Computed values

[DFT (r2SCAN)] HfWSi (space group Pnma), Ge substituting for Si, 1 in 8: cell parameter a = 6.909 angstrom, lattice parameter b = 3.510 angstrom, lattice constant c = 8.171 angstrom, ⟨dNN⟩ (dopant site, 9-fold coordination) = 2.706 angstrom, ΔV_atom/V_atom = 0.475 %
[DFT (r2SCAN)] hexagonal Cu3Sn (space group P6_3/mmc, No. 194): cell parameter a = 5.529 angstrom, lattice constant c = 4.257 angstrom
[DFT (r2SCAN)] rhombohedral Zr2V3Al (space group R-3m, No. 166): cell parameter a = 5.083 angstrom, lattice constant c = 13.58 angstrom
[DFT (r2SCAN)] orthorhombic Ga2B3P5 (space group Imm2, No. 44), sulfur-on-phosphorus substitution (next to 1 B), substituted fraction x = 1/15: cell parameter a = 3.424 angstrom, lattice parameter b = 17.80 angstrom, lattice constant c = 4.805 angstrom, average distance from the impurity site to its closest neighbour = 2.000 angstrom, ΔV_atom/V_atom = -0.464 %
[hybrid DFT (HSE06)] tetragonal BaO2 (space group I4/mmm): cell parameter a = 3.803 angstrom, lattice constant c = 6.857 angstrom, mass per unit volume = 5.670 g/cm^3, average nearest-neighbor distance = 1.877 angstrom, minimum distance between any two atoms = 1.468 angstrom; vs experiment: a = 3.806, c = 6.841 Å (C11), density = 5.43 g/cm³ (tetragonal)
[hybrid DFT (HSE06)] orthorhombic La3BiO7 (space group Cmcm, No. 63), lutetium-on-lanthanum substitution (7-fold site), substituted fraction x = 1/12: cell parameter a = 7.811 angstrom, lattice parameter b = 11.08 angstrom, lattice constant c = 7.928 angstrom, ⟨dNN⟩ (dopant site, 7-fold coordination) = 2.349 angstrom, ΔV_atom/V_atom = -1.485 %
[hybrid DFT (HSE06)] hexagonal Ca3BSbO3 (space group P6_3/mmc, No. 194): cell parameter a = 5.136 angstrom, lattice constant c = 12.81 angstrom
[DFT (r2SCAN)] δ-Al3Ni2 (space group P-3m1): cell parameter a = 3.996 angstrom, lattice constant c = 4.886 angstrom; vs experiment: a = 4.036, c = 4.9 Å